Computed values

formula & space group & case & theory & remark & result & observed \\
\hline
InGaAl2P4 & P1, #1 & - & GGA-PBEsol & - & volume per atom 21.5 A^3/atom & - \\
Os2CdZn4Ga & R-3m, #166 & at 16 GPa & PET-OMAD-S (machine-learned potential) & - & volume per atom 13.1 A^3/atom & - \\
wurtzite AlSb & P63mc, #186 & started as Cmc21 & GGA-PBEsol & - & ΔHf -0.11 eV/atom & AlSb (zincblende, F-43m): formation enthalpy -50.2 kJ/mol (300 K) \\
TiTaGe2Si2 & C2, #5 & - & optB88-vdW & doubtful: the cell isn't fully relaxed & theoretical band gap 0.00 eV & - \\
rhombohedral KNbO3 & - & - & GW (G₀W₀@PBE) & - & theoretical minimum vertical band gap 4.332 eV & - \\
Cu4TiS4 & I-42m & -4.5% biaxial strain in the (001) plane & PET-OMAD-S+D3(BJ) (machine-learned potential) & - & strain energy 25.80 meV per atom; half-trace of the in-plane stress tensor (compression negative) -6.167 GPa & - \\
PtAu & P-6m2, #187 & +1.5% biaxial strain in the (0001) plane & GGA-PBEsol & - & cell parameter a 2.825 Å; c-axis length 4.695 Å; density ρ 20.07 g/cm³; average nearest-neighbor distance ⟨dNN⟩ 2.825 Å; shortest bond length from Au to its first coordination sphere 2.825 Å; longest Au bond length in the first coordination shell 2.858 Å & - \\
rock-salt ZnS & Fm-3m & - & MACE-MPA-0 (machine-learned potential) & - & relative total energy (P63mc phase taken as zero) 308.8 meV per atom & - \\
Ca4SbB3O10 & Cm, #8 & - & GGA-PBE & - & theoretical band gap 2.92 eV & - \\
Ba2CaPb3O9 & P-3m1 & - & HSE06 & - & theoretical band gap 0.00 eV & - \\
Sr2TiSnO6 & I4/m & +1% biaxial strain in the (001) plane, other dimensions held & GGA-PBEsol & - & conduction-band effective mass 0.60 m_0 & - \\
MgCd3Te4 & Cm & -1.2% biaxial strain in the (010) plane & GGA-PBEsol & - & cell parameter a 16.71 Å; lattice constant b 4.629 Å; c-axis length 7.803 Å; density ρ 5.426 g/cm³; average nearest-neighbor distance ⟨dNN⟩ 2.781 Å; shortest bond length from Cd to its first coordination sphere 2.786 Å & - \\
vacancy-ordered double perovskite Cs2PbCl6 & Fm-3m, #225 & +0.75% uniaxial strain along [111] & RPBE & - & conduction-band effective mass 0.68 m_0 & - \\
SnSi4C2Ge3 & Cm, #8 & +1% uniaxial strain along [001] & MS2 & - & density of states within about 0.2 eV of the Fermi energy 0.035 states/eV per atom & - \\
ordered Ga0.75Al0.25N & R-3m, #166 & - & GGA-PBEsol & - & G_Hill 166.0 GPa; Young's modulus (Voigt–Reuss–Hill average) 404.8 GPa; single-crystal elastic constant C11 510.1 GPa; single-crystal elastic constant C12 127.3 GPa; single-crystal elastic constant C13 83.72 GPa & - \\
HfTa2Nb4N7 & Cm, #8 & -0.5% biaxial strain in the (001) plane & GGA-PBE & - & cell parameter a 10.31 Å; lattice constant b 3.088 Å; c-axis length 9.625 Å; density ρ 10.99 g/cm³; average nearest-neighbor distance ⟨dNN⟩ 2.181 Å; shortest bond length from Ta to its first coordination sphere 2.119 Å & - \\
Pt2SSeTe2 & Pm, #6 & -2% biaxial strain in the (001) plane & LDA & - & density of states within about 0.2 eV of the Fermi energy 0.332 states/eV per atom & - \\
PbSnSSe & P4/mmm, #123 & - & GGA-PBE & - & cell parameter a 4.264 Å; c-axis length 6.056 Å; density ρ 6.589 g/cm³; average nearest-neighbor distance ⟨dNN⟩ 3.015 Å & - \\
beta-Si3N4 & P63/m, #176 & - & GFN1-xTB (tight binding) & - & conduction-band effective mass 1.26 m_0 & Si3N4 (amorphous): electron mass 0.5 m_e (film, approximate value) \\
PbIrPAs & P3m1, #156 & +2% biaxial strain in the (0001) plane, other dimensions held & LAK & - & density of states within about 0.2 eV of the Fermi energy 0.392 states/eV per atom; mean Fermi speed 6.433 10⁵ m/s & - \\
ScNO4 & I41/amd, #141 & - & GGA-PBEsol & - & single-crystal elastic constant C13 104.6 GPa; single-crystal elastic constant C33 489.1 GPa; single-crystal elastic constant C44 72.21 GPa; Poisson's ratio (Voigt–Reuss–Hill average) 0.295; longitudinal wave velocity of the polycrystalline aggregate 7.768 km s⁻¹; transverse wave speed cT in a polycrystalline solid 4.188 km s⁻¹ & - \\
MnFeNi6 & P4/mmm, #123 & -3.6% biaxial strain in the (001) plane & GGA-PBEsol & - & density of states within about 0.2 eV of the Fermi energy 0.790 states/eV per atom; spin polarization near EF -31.45 %; maximum local spin moment 3.111 μB; strain energy 28.70 meV per atom; half-trace of the in-plane stress tensor (compression negative) -12.87 GPa & - \\
M'-YTaO4 & - & +2.4% biaxial strain in the (010) plane, other dimensions held & LDA & - & theoretical band gap 3.85 eV & YTaO4 (P2/c): optical gap 5.1 eV (at an unstated temperature, from absorption and luminescence, on a powder) \\
AlGaSe2Te & R3m, #160 & - & PBE+D3(BJ) & - & volume per atom 22.8 A^3/atom & - \\
Co2NiC & I-42m, #121 & - & GGA-PBE & - & magnetic moment 0.56 μ_B/atom & - \\
AuCu2AsSe3S & Cm & -1.5% uniaxial strain along [001] & PET-OMAD-S (machine-learned potential) & - & volume per atom 21.4 A^3/atom & - \\
ordered In0.5Ga0.5Se & - & sheet & optB88-vdW & doubtful & ionisation energy 6.27 eV & - \\
HfGeO4 & Cmmm, #65 & - & HSE06@PBE & - & theoretical minimum vertical band gap 3.558 eV & - \\
In5N2P3 & Imm2 & -0.75% uniaxial strain along [100] & vdW-DF-cx & - & strain energy 0.360 meV per atom; uniaxial stress (tension positive) -0.727 GPa & - \\
ordered Mg0.5Zn0.5F2 & P-421m, #113 & +2% biaxial strain in the (001) plane, other dimensions held & LDA & - & theoretical minimum vertical band gap 4.592 eV & - \\
GeSi5 & P3m1, #156 & +1% biaxial strain in the (0001) plane & GGA-PBE & - & out-of-plane strain normal to (0001) -0.287 % & - \\
BaAuInAs2 & P3m1, #156 & -3% uniaxial strain along [0001] & HSE06 & - & theoretical band gap 0.00 eV & - \\